First-principles data

Compound	Space group	Case	Functional	Result	observed
indium aluminum phosphide In₂AlP₃	P3m1, no. 156	-	DFT (PBEsol)	elastic constant C33 138.0 GPa; elastic constant C44 31.23 GPa; Poisson's ratio (Hill average) 0.288; Vickers hardness (empirical estimate) 5.399 GPa; longitudinal speed of sound in a polycrystal 5.419 km/s; transverse speed of sound in a polycrystal 2.957 km/s	-
Co₃NiGeSi₃	R3, no. 146	(0001) biaxial strain, ε = +1%	DFT (PBEsol)	density of states within about 0.2 eV of the Fermi level 0.391 states/eV per atom; energy relative to the unstrained cell 2.670 meV/atom; mean in-plane stress, positive in tension 3.789 GPa	-
GeSSe	Imma, no. 74	-	hybrid DFT (HSE06)	computed band gap 0.0 eV	-
vanadium oxide VO	I-4m2, no. 119	-	PBEsol+U	density of states within about 0.4 eV of the Fermi level 0.709 states/eV per atom	-
barium strontium titanium oxide Ba₂SrTi₃O₉	Amm2, no. 38	-	MACE-MPA-0 (machine-learned potential)	volume 13 Å³/atom	-
calcium sulfide CaS	Fm-3m, no. 225	keeping the CaSe lattice	DFT (PBEsol)	mean distance to the nearest neighbour 2.938 Å; mean distance from the S site to its 6 nearest neighbours 2.938 Å	-
ordered In₀.₅Al₀.₅P₀.₅As₀.₅	Pmm2, no. 25	(001) biaxial strain, ε = -0.75%	HSE06@PBE	computed band gap 1.7 eV	-
ordered Sn₀.₅Si₀.₅O₂	Cmmm, no. 65	(001) biaxial strain, ε = -0.75%	DFT (PBE)	volume 10 Å³/atom	-
intermetallic FeGa₃	P4₂/mnm, no. 136	(001) biaxial strain, ε = +1%	DFT (PBE)	volume 16 Å³/atom	unstrained FeGa3 (P42/mnm): volume 16.07 Å³/atom (diffraction)
rutile HfO₂	-	uniaxial strain ∥ [110]: +1%	DFT (LDA)	computed smallest direct gap 3.746 eV	unstrained HfO2 (phase not stated): smallest direct gap 5.9 eV
Ga2Al3P4As	R3m	-	DFT (PBEsol)	volume 21 Å³/atom	-
GeAs₂S₂Te₂	Cm, no. 8	at p = 6 GPa	DFT (PBEsol)	computed band gap 0.0 eV	-